{"formula": "Al5BN6", "sg": "R3", "xc": "PBE0@PBE", "computed direct band gap [eV]": 6.439}
{"formula": "TaSbO5", "sg": "Pm", "xc": "GW (G0W0 from PBE)", "computed direct band gap [eV]": 3.748}
{"formula": "Al3B5N8", "sg": "Pmm2", "case": "pressurized to 1 GPa", "xc": "rev-vdW-DF2", "computed direct band gap [eV]": 3.575}
{"formula": "cubic BaZrO3", "sg": "Pm-3m", "case": "pressurized to 6 GPa", "xc": "r2SCAN+rVV10", "computed direct band gap [eV]": 3.944, "experimental value": "BaZrO3 (cubic perovskite, Pm-3m) at ambient pressure: smallest direct gap = 5.3 eV (Γ-Γ)"}
{"formula": "SnSiO4", "sg": "Cmmm", "case": "-3% biaxial strain in the (001) plane", "xc": "PW91", "computed direct band gap [eV]": 2.516}
{"formula": "Cd2ZnTe3", "sg": "Imm2", "case": "under biaxial strain of -3% in the (010) plane, other dimensions fixed", "xc": "HSE06@PBE", "computed direct band gap [eV]": 1.750}
{"formula": "SnGeSTe", "sg": "R3m", "xc": "HSE06@PBE", "computed direct band gap [eV]": 0.732}
{"formula": "α-BiB3O6", "sg": "C2", "xc": "HSE06@PBE", "computed direct band gap [eV]": 5.741}
{"formula": "ordered CuIn0.5Ga0.5O2", "sg": "P-3m1", "xc": "DFT-r2SCAN", "computed direct band gap [eV]": 1.500}
{"formula": "gamma-Si3N4", "sg": "Fd-3m", "case": "at 1.5 GPa", "xc": "GFN1-xTB (tight binding)", "computed direct band gap [eV]": 4.574, "experimental value": "Si3N4 (Fd-3m) at ambient pressure: band gap = 4.85 eV (powder, soft X-ray emission and absorption)"}
{"formula": "YAlO3", "sg": "R-3c", "case": "shear strain of +2.25% between the [0001] and [1-100] directions", "xc": "GLLB-SC", "computed direct band gap [eV]": 8.401}
{"formula": "ordered Al2Hf0.5Ti0.5O5", "sg": "Amm2", "case": "(001)-plane biaxial strain: +1.2%", "xc": "LAK", "computed direct band gap [eV]": 3.856}